Benchmark for YbRu3B2 (P6/mmm)

Volume: calculated: TPSS 12.93 Å³/atom; PBEsol 12.82 Å³/atom; r2SCAN-L 13.05 Å³/atom; PET-OMat-S (machine-learned potential) 13.07 Å³/atom; r2SCAN 12.87 Å³/atom | measured: 12.89 Å³/atom (diffraction)